DFT results

Zr4PbO2 (No. 194), (10-15) surface plane / r2SCAN / work function 3.6 eV
scheelite-type potassium perruthenate / r2SCAN / shear modulus 12 GPa / Young's modulus 31 GPa
Zr2N2Te (No. 164) / r2SCAN+rVV10 / density 6.75 g/cm³ / energy above competing phases 5 meV/atom / cohesive energy 6.51 eV/atom / states at Fermi level 0.11 per eV per atom
YAgBr2Cl2 (No. 65), (100) surface plane / r2SCAN / ionization potential 6.3 eV
Ag16Al8ReB7Se32 (No. 81) / HSEsol / theoretical band gap 1.4 eV
MnP-type platinum monogermanide (No. 62), (210) surface plane / r2SCAN / work function 5.0 eV
Nb3OsN (No. 204) / r2SCAN / density 10.82 g/cm³ / energy above competing phases 122 meV/atom / cohesive energy 7.02 eV/atom / states at Fermi level 0.71 per eV per atom
NaLa2Sb3SeI (No. 12) / r2SCAN+rVV10 / formation energy -1.4 eV per atom
pyroxene-type BiGaO3, Vac_Ga^0, Ga-rich / r2SCAN / formation energy 7.7 eV
Ni25Bi15S16 (No. 6) / r2SCAN+rVV10 / density 8.45 g/cm³ / cohesive energy 4.06 eV/atom / states at Fermi level 0.34 per eV per atom
Ti16C5N3 (No. 8) / r2SCAN / shear modulus 84 GPa / Young's modulus 216 GPa
CsAg2I3 (No. 62) / r2SCAN+rVV10 / formation energy -0.8 eV per atom
CsTi3O6 (No. 8) / r2SCAN / density 3.75 g/cm³ / energy above competing phases 20 meV/atom / cohesive energy 6.27 eV/atom
Be4AlC2N (No. 156), H_i / the study of a defect (r2SCAN+rVV10, against HSE06's band edges) / defect's formation energy in mid-gap, under the growth that favours it 2.02 eV
LiAuO2 (No. 131), (103) surface plane / r2SCAN (remark: may be polar) / surface energy 1.4 J/m²
Ag12Cu4SbBr15 (No. 42), (011) surface plane / r2SCAN (remark: perhaps lowered by a distortion) / surface energy 0.1 J/m²
Zn2GaGeSiAs5 (No. 20), (101) surface plane / r2SCAN+rVV10 / ionization potential 5.3 eV
BaSi3O7 (Ama2), (051) surface / r2SCAN (remark: may be polar) / surface energy 1.5 J/m²
Ca2SiB2O7 (P-421m) / HSE06 / theoretical least direct gap 7.86 eV
Cu11Sb3 (No. 38) / r2SCAN / volume 14 Å³ per atom [expt.: volume = 13.92 Å³/atom (diffraction)]
K2LiVSe4 (No. 70) / r2SCAN+rVV10 / volume 28 Å³ per atom
Cu3TaPdTe4 (P-43m) / r2SCAN+rVV10 / formation energy -0.2 eV per atom
Y19Ir4In17 (No. 83) / r2SCAN / volume 25 Å³ per atom
CaFeHfSb2(PO4)6 (R3), element: Fe / PBEsol+U+V (U and V by linear response) / largest moment of an atom by PBEsol+U+V 3.45 μB